DFT results

Formula	Symmetry	Case	Functional	Result	experiment
tetragonal Ag<sub>2</sub>InSn	P4/mmm, No. 123	-	PBE+SOC	density of states within about 0.2 eV of the Fermi level 0.340 states/eV per atom; mean Fermi velocity 11.23 10⁵ m/s	-
Zr2Ni	I4/mcm	-	DFT-r2SCAN	density of states within about 0.2 eV of the Fermi level 0.934 states/eV per atom	-
TiMoSiC	P63mc	-	DFT-PBEsol	density of states within about 0.2 eV of the Fermi level 0.381 states/eV per atom; shear modulus (Hill average) 121.8 GPa; Young's modulus (Hill average) 306.2 GPa; elastic constant C11 324.6 GPa; elastic constant C12 132.9 GPa; elastic constant C13 161.4 GPa	-
cubic ScPt<sub>2</sub>Sn	Fm-3m, No. 225	-	DFT (LDA)	density of states within about 0.2 eV of the Fermi level 0.521 states/eV per atom; mean Fermi velocity 6.361 10⁵ m/s	-
hexagonal molybdenum monophosphide (MoP)	P-6m2, No. 187	-	DFT-PBEsol	density of states within about 0.2 eV of the Fermi level 0.385 states/eV per atom; mean Fermi velocity 6.291 10⁵ m/s; shear modulus (Hill average) 145.9 GPa; Young's modulus (Hill average) 363.5 GPa; elastic constant C11 366.9 GPa; elastic constant C12 132.2 GPa	-
trigonal TaWGe	P3m1, No. 156	-	vdW-DF-cx	density of states within about 0.2 eV of the Fermi level 0.543 states/eV per atom; mean Fermi velocity 4.705 10⁵ m/s	-
dhcp lanthanum metal	P6<sub>3</sub>/mmc, No. 194	-	DFT-PBEsol	density of states within about 0.2 eV of the Fermi level 1.528 states/eV per atom; mean Fermi velocity 2.993 10⁵ m/s; shear modulus (Hill average) 19.39 GPa; Young's modulus (Hill average) 46.85 GPa; elastic constant C11 55.16 GPa; elastic constant C12 16.57 GPa	shear modulus = 15 GPa (α, hexagonal), Young's modulus = 38 GPa (dhcp)
CaMo2As2	I4/mmm	-	revTPSS	density of states within about 0.2 eV of the Fermi level 0.672 states/eV per atom	-
RuO2	P42/mnm	-	DFT-r2SCAN	density of states within about 0.2 eV of the Fermi level 0.478 states/eV per atom; Drude plasma energy (mean over directions) 3.433 eV; Drude plasma energy (in the basal plane) 3.500 eV; Drude plasma energy (along c) 3.295 eV; resistivity times mean free path, ρλ (mean over directions) 14.09 10⁻¹⁶ Ω m²; resistivity times mean free path, ρλ (in the basal plane) 13.60 10⁻¹⁶ Ω m²	plasma energy = 5.22 eV (Drude term of Drude-Lorentz fit, bulk), plasma energy = 3.16 eV (in the basal plane, reflectivity)
LiAg2Si	Fm-3m	-	DFT-PBEsol	density of states within about 0.2 eV of the Fermi level 0.237 states/eV per atom; mean Fermi velocity 11.14 10⁵ m/s; shear modulus (Hill average) 38.79 GPa; Young's modulus (Hill average) 102.3 GPa; elastic constant C11 116.4 GPa; elastic constant C12 82.74 GPa	-
SnGe	F-43m	-3% biaxial strain in the (001) plane	DFT-r2SCAN	density of states within about 0.2 eV of the Fermi level 0.015 states/eV per atom; energy relative to the unstrained cell 17.08 meV/atom; mean in-plane stress, positive in tension -3.223 GPa	-
Ru3Ag	P4/mmm	-	DFT-PBE	density of states within about 0.2 eV of the Fermi level 1.285 states/eV per atom	-
CsCl-type PdIn	-	-	DFT-PBEsol	density of states within about 0.2 eV of the Fermi level 0.346 states/eV per atom; mean Fermi velocity 10.05 10⁵ m/s; Drude plasma energy (mean over directions) 7.791 eV; resistivity times mean free path, ρλ (mean over directions) 8.869 10⁻¹⁶ Ω m²	-
B2 ScCu	Pm-3m, No. 221	-	DFT-PBEsol	density of states within about 0.2 eV of the Fermi level 0.670 states/eV per atom; mean Fermi velocity 4.945 10⁵ m/s; Drude plasma energy (mean over directions) 5.246 eV; resistivity times mean free path, ρλ (mean over directions) 9.513 10⁻¹⁶ Ω m²	-
tetragonal diplatinum silicide (Pt<sub>2</sub>Si)	I4/mmm, No. 139	at 3 GPa	DFT-PBEsol	density of states within about 0.2 eV of the Fermi level 0.247 states/eV per atom; mean Fermi velocity 10.47 10⁵ m/s; Drude plasma energy (mean over directions) 7.262 eV; Drude plasma energy (in the basal plane) 6.058 eV; Drude plasma energy (along c) 9.209 eV; resistivity times mean free path, ρλ (mean over directions) 10.85 10⁻¹⁶ Ω m²	-
SbBN2	P-4m2	-	DFT-PBEsol	density of states within about 0.2 eV of the Fermi level 0.583 states/eV per atom; mean Fermi velocity 3.916 10⁵ m/s	-
Ti2AlC MAX phase	P63/mmc	+3% biaxial strain in the (0001) plane, other dimensions held	DFT-PBEsol	density of states within about 0.2 eV of the Fermi level 0.330 states/eV per atom; energy relative to the unstrained cell 27.63 meV/atom; mean in-plane stress, positive in tension 10.16 GPa	-
TaWCu2	Fm-3m	-	DFT-PBE	density of states within about 0.2 eV of the Fermi level 1.111 states/eV per atom; mean Fermi velocity 2.994 10⁵ m/s	-
cubic MoV<sub>2</sub>	Fd-3m, No. 227	-	DFT-PBE	density of states within about 0.2 eV of the Fermi level 0.631 states/eV per atom	-
tetragonal W<sub>2</sub>Si<sub>3</sub>	I4/mmm, No. 139	in the W<sub>2</sub>Al<sub>3</sub> lattice	LAK	density of states within about 0.2 eV of the Fermi level 0.592 states/eV per atom	-
α-Sn	Fd-3m	-0.8% biaxial strain in the (110) plane	DFT-PBEsol	density of states within about 0.2 eV of the Fermi level 0.067 states/eV per atom; shear modulus (Hill average) 22.07 GPa; Young's modulus (Hill average) 56.73 GPa; energy relative to the unstrained cell 1.182 meV/atom; mean in-plane stress, positive in tension -0.621 GPa; Poisson's ratio (Hill average) 0.285	unstrained Sn (I41/amd): shear modulus = 18 GPa; unstrained Sn (beta (white tin), I41/amd): Poisson's ratio = 0.33; unstrained Sn (β, I41/amd): Young's modulus = 50 GPa (298 K)
rutile osmium(IV) oxide	-	under biaxial strain of -3% in the (110) plane	DFT-r2SCAN	density of states within about 0.2 eV of the Fermi level 0.416 states/eV per atom; Drude plasma energy (mean over directions) 3.651 eV; resistivity times mean free path, ρλ (mean over directions) 14.95 10⁻¹⁶ Ω m²; energy relative to the unstrained cell 51.87 meV/atom; mean in-plane stress, positive in tension -27.62 GPa	-
tetragonal Pt<sub>2</sub>CuIn	P4/mmm, No. 123	-	optB88-vdW	density of states within about 0.2 eV of the Fermi level 0.264 states/eV per atom; mean Fermi velocity 6.135 10⁵ m/s	-
C15 ZrV<sub>2</sub>	-	-	DFT-PBE	density of states within about 0.2 eV of the Fermi level 1.869 states/eV per atom	-